Calculated properties

Formula	Space group	Case	Method	Remark	Highest-frequency Γ mode without LO–TO splitting [cm-1]	observed
PbSWO6	P3, trigonal	-	SevenNet-0 (machine-learned potential)	without LO-TO splitting	898	-
Ga3InP3As	Amm2, orthorhombic	under uniaxial strain of +1% in the [001] direction	r2SCAN	without LO-TO splitting	362	-
Pt2Nb	I4/mmm, tetragonal	-	PET-OMAD-S (machine-learned potential)	without LO-TO splitting	171	-
ZnBaOS	P63mc, hexagonal	-	r2SCAN	without LO-TO splitting	607	-
Fe4Nb	I4/mmm, tetragonal	-	PBEsol	without LO-TO splitting	297	-
CdSrBaB2O6	Cm, monoclinic	-	MACE-MPA-0 (machine-learned potential)	without LO-TO splitting	1188	-
Fe2GaV	Fm-3m	-2.25% biaxial strain in the (001) plane, other dimensions held	r2SCAN	without LO-TO splitting	345	-
WSe3	Pm-3m, cubic	-	PBEsol	without LO-TO splitting	243	-
AlLiS2	P-4m2, tetragonal	-	PBEsol	without LO-TO splitting	488	-
HfTiC2	R-3m, rhombohedral	-	HSE06	without LO-TO splitting	732	-
GaZnAuSr	R3m, rhombohedral	-	r2SCAN	without LO-TO splitting	191	-
GaBNP	Pmc21	-	PET-OMAD-S (machine-learned potential)	without LO-TO splitting	835	-
HgI2	Cmc21	-	r2SCAN+D3(BJ)	without LO-TO splitting	198	HgI2 (red, P42/nmc): highest zone-centre phonon 144 cm⁻¹ (single crystal, B1g mode; some weaker modes not observed, Raman)
Al3CuAg	I4mm, tetragonal	-	HSE06	without LO-TO splitting	240	-
CoNiAg4	P4/mmm	on the lattice of CoNiCu4	r2SCAN	without LO-TO splitting	383	-
Hf2Na2O5	C2/m, monoclinic	under uniaxial strain of -0.75% in the [100] direction	PBEsol	without LO-TO splitting	808	-
In2Al3As2Sb3	R3m	-4.5% biaxial strain in the (0001) plane, other dimensions held	HSE06	without LO-TO splitting	396	-
Na2BaSnBr6	R3	-	MACE-MPA-0 (machine-learned potential)	without LO-TO splitting	146	-
D019 WCo3	P63/mmc	-	PBEsol	without LO-TO splitting	310	-
wurtzite BP	-	under uniaxial strain of +0.8% in the [11-20] direction	PET-OMat-S (machine-learned potential)	without LO-TO splitting	796	unstrained BP (zinc blende, F-43m): highest zone-centre phonon 794 cm⁻¹ (300 K, Raman scattering)
Hg2MgTe3	Imm2, orthorhombic	at 4 gigapascals	PBEsol	without LO-TO splitting	287	-
ZnCd2CaS4	R3m, rhombohedral	-	PBEsol	without LO-TO splitting	340	-
GaZn2CuTe4	I-42m, tetragonal	-1.6% (100) biaxial strain	r2SCAN	without LO-TO splitting	205	-
AgF	I4/mmm, tetragonal	at the lattice parameters of HgF	rVV10	without LO-TO splitting	205	-